γ-TiAl (P4/mmm), -1% uniaxial strain along [110]
functional: MEAM (force field)
energy relative to the unstrained cell: 0.554 meV/atom
uniaxial stress, positive in tension: -1.094 GPa

β-lithium nitride (P63/mmc, #194), under uniaxial strain of -3% in the [1-100] direction
functional: PET-MAD-S 1.6+D3(BJ) (machine-learned potential)
volume: 7.9 Å³/atom
experimental value: unstrained Li3N (P6/mmm): volume 11.36 Å³/atom (diffraction)

galena (lead sulfide), biaxially strained by +1.5% in the (001) plane
functional: r2SCAN meta-GGA
volume: 27.4 Å³/atom
experimental value: unstrained PbS (Fm-3m): volume 26.15 Å³/atom (diffraction)

Cu3NbS4 (I-42m)
functional: GGA-PBEsol
calculated smallest direct gap: 0.469 eV

CsBi (P4/mmm, #123)
functional: GGA-PBEsol
lowest optical phonon at the zone centre (negative if imaginary): 58.46 cm⁻¹

AuPd2In (P3m1, #156)
functional: GGA-PBEsol
volume: 16.8 Å³/atom

ordered Ga0.5Al0.5P (P3m1, #156)
functional: GGA-PBEsol
elastic constant C13: 41.11 GPa
elastic constant C33: 180.4 GPa
elastic constant C44: 38.53 GPa
Poisson's ratio (Hill average): 0.265
Vickers hardness (empirical estimate): 7.210 GPa
longitudinal speed of sound in a polycrystal: 6.782 km/s

VTaCN (P-6m2, #187)
functional: GGA-PBEsol
lattice constant a: 3.522 Å
lattice constant c: 4.241 Å
density: 9.401 g/cm³
mean distance to the nearest neighbour: 2.033 Å